Calculated properties

We ran PET-MAD-S 1.6 (machine-learned potential) on a (1 0 0)-oriented surface of yttrium iridium platinum silicide YIrPtSi$_{2}$ (space group P4/nmm) (8.2 Å slab) and found that its surface energy is 1.81 J/m². When Ca3Pd (space group Pnma) is calculated with MACE-MPA-0 (machine-learned potential), the volume is 31.8 Å³ per atom. We ran PET-OMat-S (machine-learned potential) on Zr$_{4}$Ti$_{4}$CuAg$_{3}$ intermetallic (space group Cm) and found that its volume is 19.0 Å³ per atom. We ran r²SCAN on a neutral vacant vanadium site (Va$_{V}$) in MgVCo$_{2}$ intermetallic (space group P4/mmm) (32 atoms/cell) (remark: doubtful) and found that its mean outward shift of the defect site's first shell of neighbours is 0.010 Å and its largest shift of a host atom is 0.084 Å. When Cu$_{2}$CdSiS$_{4}$ (space group I-42m) is calculated with LDA, the volume is 18.3 Å³ per atom. As measured, Cu2CdSiS4 (Pmn21) has a volume of 19.24 Å³/atom (diffraction). When neutral antisite Pt on the Rh sublattice (PtRh) in scandium rhodium platinum boride ScRh$_{2}$PtB (space group P4/mmm) (vs. pure elements, 30 atoms/cell) is calculated with HSE06 (remark: doubtful: it includes the strain energy of another functional's geometry), the defect formation energy is 0.58 eV. We ran r²SCAN on Sc$_{8}$Fe$_{3}$RuPd$_{4}$ intermetallic (space group I4/mmm) and found that its volume is 16.5 Å³ per atom. We ran PBEsol on RaMgSbH (space group P3m1) and found that its hole mass (harmonic mean over directions) is 0.591 m_e. We ran r2SCAN+D3(BJ)-ATM on ScPdAu$_{4}$ intermetallic (space group C2/m) and found that its energy of formation is -0.51 eV per atom. We ran HSE06 on a (11-20)-oriented surface of barium tin telluride Ba$_{2}$SnTe$_{3}$ (space group P-3m1) (9.5 Å slab) and found that its calculated smallest direct gap is 2.054 eV. When Zr substituting for Sc in ScPdNi4 (space group F-43m) (1 in 4) is calculated with revTPSS (remark: doubtful: it includes the strain energy of another functional's geometry), the substitution energy is -0.46 eV. We ran PBEsol on Ag substituting for In (6-fold site) in Sr2In (space group P31m) (1 in 9) and found that its substitution energy is 0.42 eV.